Calculated properties

[DD-r²SCANH with spin-orbit coupling] RaBaHf2O6 (Fm-3m): calculated Eg = 6.04 eV
[QSGW] SrBiO2Cl (P21/m): calculated Eg = 6.52 eV; vs experiment: SrBiO2Cl (Cmcm): band gap 3.5 eV (powder)
[hybrid DFT (HSE06)] AgTa(BO3)2 (R-3): calculated Eg = 4.71 eV
[hybrid DFT (HSE06)] Ho5O5Br3Cl2 (P4/n) (remark: 4f levels left out): calculated Eg = 5.91 eV
[hybrid DFT (HSE06)] BiCuSBr2 (Cmcm): calculated Eg = 1.16 eV
[DFT (r2SCAN)] BeAs2O6 (I-42m): calculated Eg = 4.39 eV
[hybrid DFT (HSE06)] ordered K0.5Na1.5O (I-42d): calculated Eg = 3.27 eV
[hybrid DFT (HSE06)] Pa2O4S (R-3m): calculated Eg = 3.53 eV